Simulation summary

With MACE-MPA-0 (machine-learned potential), we obtain for monoclinic ordered CuS₀.₅Te₀.₅ (No. 8) (remark: doubtful) an elastic Debye temperature of 177.6 K. Calculations on trigonal Cd₅MgS₅Se (No. 157) with PBEsol yield an elastic Debye temperature of 220.0 K. With GFN1-xTB (tight binding), we obtain for monoclinic ordered Sn₀.₁₈₇₅Si₀.₃₁₂₅Ge₀.₅ (No. 8) (50% unlike-species pairs, Cm ordering) an elastic Debye temperature of 305.4 K. With AM05, we obtain for tetragonal SnSF₂ (No. 123) an elastic Debye temperature of 328.8 K. Calculations on hexagonal indium(II) telluride (No. 194) with PBE+D3 yield an elastic Debye temperature of 201.6 K. Experiment gives InTe (I4/mcm) a Debye temperature of 169 K (single crystal, calorimetric, T^3 term of the specific heat). Calculations on orthorhombic ordered Ga₀.₂₅Al₀.₇₅ (No. 65) with PBEsol yield an elastic Debye temperature of 312.0 K. Calculations on Ga2Al2P3Sb (Pm) with GFN1-xTB (tight binding) yield an elastic Debye temperature of 354.5 K. Calculations on orthorhombic lithium nickel orthosilicate (No. 42) with PET-OMat-S (machine-learned potential) (remark: doubtful) yield an elastic Debye temperature of 581.6 K. With vdW-DF-cx, we obtain for CsCl-type VFe an elastic Debye temperature of 439.6 K. With PBEsol, we obtain for rhombohedral Pb₂HfTiO₆ (No. 160) an elastic Debye temperature of 310.5 K. Calculations on tetragonal ZrTaC₂ (No. 123) with LDA yield an elastic Debye temperature of 657.9 K. With LDA, we obtain for rhombohedral AlIn₃PSb₃ (No. 160) an elastic Debye temperature of 237.8 K.